[r2SCAN] rock salt-type Al0.83Sc0.17N:In (12.5% of cations), σ = 0, single SQS configuration, Al34Sc8In6N48 (remark: not checked against measurements): a lattice parameter = 4.223 Å
[r2SCAN] bct indium: unit-cell parameter a = 3.232 Å, c = 5.033 Å; vs observed: a = 3.251 Å (tetragonal, 298 K, body-centred cell)
[r2SCAN] SrRh6As4 [P-6m2]: unit-cell parameter a = 7.241 Å, c = 3.837 Å; vs observed: a = 7.214, c = 3.823 Å (diffraction)
[LDA] wurtzite Al0.67Sc0.33N with Ca on 8.33% of the cation sites and O on 8.33% of the anion sites, stress-free, one quasi-random Al28Sc16Ca4N44O4 cell (remark: not checked against measurements): a lattice parameter = 3.296 Å, lattice parameter c = 4.944 Å
[LDA] AlN, layered hexagonal, buckling suppressed by constraint, Lu dopant on 16.7% of cation sites, film constrained in plane to the (0001) net of the wurtzite phase, equibiaxial strain +1%, alloy modeled by one Al40Lu8N48 SQS (remark: not checked against measurements): a lattice parameter = 3.220 Å, lattice parameter c = 4.443 Å
[LDA] zinc blende phase of Al0.67Sc0.33N with 2.08% of the cations and 2.08% of the N atoms removed to form compensating vacancies, σ = 0, single SQS configuration, Al31Sc16N47: a lattice parameter = 4.502 Å
[r2SCAN] CrB-type strontium monogermanide, c < a < b setting: unit-cell parameter a = 4.829 Å, lattice constant b = 11.389 Å, c = 4.189 Å; vs observed: a = 4.808, b = 11.36, c = 4.169 Å (diffraction, on the paper's own axes)
[PBEsol] gadolinium- and fluorine-doped TiO2 anatase (1 Gd in place of titanium and 1 F in place of oxygen in 8 formula units), configuration: lowest energy found, stress: zero, space group: Cm, axes: ideal anatase with a ≤ b (remark: not checked against measurements): unit cell parameter a = 3.773 Å, lattice constant b = 3.807 Å, c = 10.096 Å, formula-unit volume = 36.25 Å^3, largest cell-angle deviation Δθ_max from 90° = 0.9 deg
[r2SCAN] TiAlN2 [I4_1/amd, tetragonal]: unit-cell parameter a = 4.155 Å, c = 8.318 Å
[RPBE] breithauptite (NiSb) [P63/mmc]: unit-cell parameter a = 4.0095 Å, c = 5.2047 Å; vs observed: a = 3.942, c = 5.155 Å (NiAs type)
[r2SCAN+rVV10] rutile-structured TiO2, (111) film, -0.5% biaxial strain, space group C2/m, ideal rutile axes with a ≤ b (remark: not checked against measurements): unit cell parameter a = 4.567 Å, lattice constant b = 4.567 Å, c = 2.952 Å, formula-unit volume = 30.79 Å^3, largest cell-angle deviation Δθ_max from 90° = 0.3 deg
[r2SCAN+rVV10] polar orthorhombic (space group No. 29) Hf0.5Zr0.5O2 co-substituted with Y (6.25% of cation sites) and Ce (3.12% of cation sites) plus compensating O-site vacancies (1.56% of O sites), σ = 0, single SQS configuration, Zr15Hf14Y2CeO63: a lattice parameter = 5.268 Å, b = 5.069 Å, lattice parameter c = 5.103 Å
[r2SCAN] polar orthorhombic (Pca21) HfO2 with Y on 3.12% of the cation sites and F on 1.56% of the anion sites, stress-free, one quasi-random Hf31YO63F cell (remark: not checked against measurements): a lattice parameter = 5.256 Å, b = 5.040 Å, lattice parameter c = 5.073 Å
[r2SCAN+rVV10] Sc/P co-substituted Pca2₁ HfO2 (Sc on 9.38% of cation sites, P on 9.38% of cation sites), σ = 0, single SQS configuration, Hf26Sc3P3O64 (remark: not checked against measurements): a lattice parameter = 5.263 Å, b = 5.003 Å, lattice parameter c = 5.055 Å
[r2SCAN] CaCu2Ge2 [I4/mmm, tetragonal]: unit-cell parameter a = 4.1166 Å, c = 10.1636 Å; vs observed: a = 4.139, c = 10.232 Å (ThCr2Si2 type)
[PBEsol] a (110) superlattice of rock-salt MgO and CaO, 1 and 1 cation planes in turn, stress-free, space group P4/mmm, pseudocubic axes a ≤ b (remark: not checked against measurements): unit cell parameter a = 4.542 Å, lattice constant b = 4.542 Å, c = 4.536 Å, formula-unit volume = 23.40 Å^3
[PBEsol] perovskite NaTaO3, stress-free, space group Pnma, pseudocubic axes a ≤ b ≤ c: unit cell parameter a = 3.889 Å, lattice constant b = 3.889 Å, c = 3.894 Å, formula-unit volume = 58.88 Å^3
[r2SCAN] La3Cu4P4O2 [I4/mmm, tetragonal]: unit-cell parameter a = 4.043 Å, c = 26.880 Å; vs observed: a = 4.039, c = 26.817 Å (Guinier powder X-ray diffraction)
[r2SCAN+rVV10] rock salt AlN with Sc on 58.3% of the cation sites, stress-free, one quasi-random Sc28Al20N48 cell: a lattice parameter = 4.326 Å
[PBEsol] layered hexagonal phase of AlN containing calcium at 8.33% and silicon at 8.33% of the cation sites, constrained to stay flat, film constrained in plane to the (0001) net of the wurtzite phase, equibiaxial strain -3%, alloy modeled by one Al40Ca4Si4N48 SQS (remark: not checked against measurements): a lattice parameter = 3.054 Å, lattice parameter c = 5.483 Å
[PBEsol] layered hexagonal (held flat) ZnO, clamped to the wurtzite phase's (0001) plane at +3% biaxial strain (remark: not checked against measurements): a lattice parameter = 3.326 Å, lattice parameter c = 4.656 Å
[r2SCAN] polar orthorhombic (Pca21) HfO2 with Fe on 6.25% of the cation sites and compensating vacancies on 1.56% of the O sites, stress-free, one quasi-random Hf30Fe2O63 cell (remark: not checked against measurements): a lattice parameter = 5.241 Å, b = 5.023 Å, lattice parameter c = 5.064 Å
[r2SCAN] Al0.75Sc0.25N:Zn,O (layered hexagonal, planarity enforced, Zn = 2.08% of cations, O = 2.08% of anions), σ = 0, single SQS configuration, Al35Sc12ZnN47O (remark: not checked against measurements): a lattice parameter = 3.400 Å, lattice parameter c = 4.263 Å
[RPBE] ruthenium monosilicide [Pm-3m, cubic]: unit-cell parameter a = 2.948 Å; vs observed: a = 2.909 Å (CsCl type)